compound  symmetry  case  experimental value  method  remark  result
tritin tetraoxide (Sn3O4)  P2_1/c  gallium-on-tin substitution (Ga_Sn) (3-fold site), site fraction 1/12  Sn3O4 (P21/c): band gap = 2.46 eV (powder, nanostructure, UV-vis diffuse reflectance)  GW (G0W0@r²SCAN)  -  calculated widest band gap in the vicinity of the Fermi level 1.310 eV; calculated HOMO-LUMO energy gap ΔE_HL 1.310 eV
BaSrAgSb  F-43m  neutral Ag-on-Sr antisite, 32-atom cell  -  DFT-r2SCAN  -  calculated widest band gap in the vicinity of the Fermi level 0.401 eV; calculated HOMO-LUMO energy gap ΔE_HL 0.000 eV
CsSrF3  Pm-3m  Sc substituting for Sr, 1 in 8  -  DFT-HSE06  -  calculated widest band gap in the vicinity of the Fermi level 7.966 eV; total magnetic moment per cell 1 μB; maximum spin magnetic moment on a single atom 0.475 μB
Ba3SiO5  I4/mcm  Na substituting for Ba (10-fold site), 1 in 12  -  DFT-r2SCAN  -  calculated widest band gap in the vicinity of the Fermi level 4.407 eV; calculated HOMO-LUMO energy gap ΔE_HL 0.000 eV
Sn2Ge2Se3Te  Pm  -  -  DFT-HSE06  -  calculated widest band gap in the vicinity of the Fermi level 1.037 eV; calculated HOMO-LUMO energy gap ΔE_HL 1.037 eV
ordered In0.75Ga0.25Se  P1  -  -  B1WC  -  calculated widest band gap in the vicinity of the Fermi level 1.241 eV; calculated HOMO-LUMO energy gap ΔE_HL 1.241 eV
Ge4S2SeTe  R3m  neutral sulfur antisite on the selenium site (S_Se), 32 atoms per supercell  -  DFT-r2SCAN  -  calculated widest band gap in the vicinity of the Fermi level 0.483 eV; calculated HOMO-LUMO energy gap ΔE_HL 0.483 eV
TiIrZnGa  F-43m  Sn substituting for Ga, 1 in 8  -  DFT-HSE06  doubtful  calculated widest band gap in the vicinity of the Fermi level 0.410 eV; total magnetic moment per cell 0.249 μB; maximum spin magnetic moment on a single atom 0.045 μB